According to PBE+D3(BJ), rock-salt SrSe (Fm-3m) (+2.4% uniaxial strain along [001]) (remark: doubtful) has a conduction-band effective mass of 0.39 m₀.
At the RPBE level, O$_{10}$SbTa$_{3}$ (Pmm2, No. 25) shows a mean atomic volume of 14.5 Å^3/atom.
According to SevenNet-0 (machine-learned potential), ordered ZnS$_{0.5}$Se$_{0.5}$ (P3m1, No. 156) ((0001) in-plane biaxial strain of -3.6%) has a ΔE vs. the undeformed cell of 22.26 meV per atom and an avg. in-plane stress (+ = tension) of -4.672 GPa.
According to PET-OMAD-S (machine-learned potential), AgAu$_{3}$Sn$_{4}$ (R3, No. 146) has a C$_{44}$ of 21.15 GPa, a VRH Poisson's ratio of 0.385, a polycrystalline longitudinal elastic wave velocity v$_{l}$ of 3.057 km s⁻¹, an isotropic aggregate V$_{S}$ of 1.324 km s⁻¹ and a Debye temperature (elastic) of 161.1 K.
At the DFT-LDA level, InAlNSb (P3m1) (-1% uniaxial strain along [0001]) (remark: without LO-TO splitting) shows a maximum zone-center phonon frequency (no LO-TO splitting) of 674 cm^-1.
According to DFT (PBE), α-quartz GeO2 (P3221) has an energy relative to the C2/c phase of -53.65 meV per atom.
According to DFT (PBE), CaWO4 (I41/a) (-3% biaxial strain in the (001) plane, other dimensions held) (remark: doubtful) has a ΔE vs. the undeformed cell of 16.80 meV per atom.
According to DFT (PBE), N$_{2}$O$_{3}$Zr$_{3}$ (Cmcm, No. 63) ((001) in-plane biaxial strain of -1.2%) has a hole conductivity effective mass (directional harmonic mean) of 0.765 m₀, a ΔE vs. the undeformed cell of 4.957 meV per atom and an avg. in-plane stress (+ = tension) of -4.396 GPa.
According to GLLB-SC, AlAs$_{3}$Ga$_{2}$ (Imm2, No. 44) ((001) in-plane biaxial strain of -1%) has a hole conductivity effective mass (directional harmonic mean) of 0.177 m₀.
As measured, KZnF3 (Pm-3m) has a highest zone-centre phonon of 408.1 cm⁻¹ (single crystal, infrared reflectivity at room temperature). According to DFT (PBEsol), cubic perovskite potassium zinc trifluoride (remark: without LO-TO splitting) has a maximum zone-center phonon frequency (no LO-TO splitting) of 422 cm^-1.
At the DFT (PBE) level, beta-O$_{7}$P$_{2}$Zn$_{2}$ shows a conduction-band effective mass of 0.41 m₀.
At the DFT (PBEsol) level, CN$_{2}$Ta$_{2}$W (Amm2, No. 38) shows a maximum first-shell bond length around nitrogen of 2.218 angstrom.
At the PET-OMat-S (machine-learned potential) level, SZn (P6$_{3}$/mmc, No. 194) shows a ΔE relative to P63mc (form 1) of 343.4 meV per atom.
At the DFT (PBE) level, a two-dimensional crystal of HfSe$_{2}$ (at the lattice parameters of HfS$_{2}$) shows a mean nearest-neighbour distance of 2.659 angstrom, an out-of-plane distance between the outermost atoms of 3.253 angstrom and a mean distance between the selenium site and the 3 closest atoms of 2.659 angstrom.
Measurements on In3Ni2 (P-3m1) find a = 4.39 Å (experimental value quoted from a crystallographic compilation). According to DFT (PBE), In$_{3}$Ni$_{2}$ (P$\bar{3}$m1, No. 164) has a unit-cell edge length a of 4.438 angstrom, a cell length c of 5.360 angstrom, a density ρ of 8.388 g/cc and a mean nearest-neighbour distance of 2.658 angstrom.
At the DFT (PBE) level, CoNiAl2 (Fm-3m) shows a unit-cell edge length a of 5.758 angstrom, a density ρ of 5.971 g/cc and a mean nearest-neighbour distance of 2.493 angstrom.
At the HSEsol level, ordered CdS$_{0.5}$Se$_{0.5}$ (P4/mmm, No. 123) (+0.8% uniaxial strain parallel to [001]) shows a theoretical energy gap of 0.27 eV.
At the SevenNet-0 (machine-learned potential) level, Hf2SSeTe2 (C2/m) shows a bulk elastic modulus of 27 GPa.
According to r2SCAN+rVV10, Au$_{2}$Cl$_{6}$CsLi (I$\bar{4}$m2, No. 119) (at a pressure of 1.5 GPa) has a mean atomic volume of 26.4 Å^3/atom.
At the DFT (PBE) level, LiSi$_{2}$ (P$\bar{3}$m1, No. 164) (remark: without LO-TO splitting) shows a maximum zone-center phonon frequency (no LO-TO splitting) of 478 cm^-1.
At the PET-OMat-S (machine-learned potential) level, Cs4HfSnCl12 (R-3m) (-1.5% biaxial strain in the (10-10) plane) shows a mean atomic volume of 33.9 Å^3/atom.
At the DFT (PBEsol) level, AlNbO$_{6}$Sr$_{2}$ (P4/mmm, No. 123) shows a G$_{Hill}$ of 114.4 GPa, a Young's modulus (Voigt–Reuss–Hill average) of 282.3 GPa, a C$_{11}$ of 358.8 GPa, a C$_{12}$ of 96.71 GPa and a C$_{13}$ of 99.83 GPa.
At the DFT (PBEsol) level, BaO$_{6}$SbTa (F$\bar{4}$3m, No. 216) shows a VRH Poisson's ratio of 0.245, a polycrystalline longitudinal elastic wave velocity v$_{l}$ of 7.048 km s⁻¹, an isotropic aggregate V$_{S}$ of 4.093 km s⁻¹ and a Debye temperature (elastic) of 562.0 K.
According to MS2, alpha-Zr (P6$_{3}$/mmc, No. 194) has an electronic density of states near the Fermi level (within about 0.2 eV) of 0.952 states/eV per atom.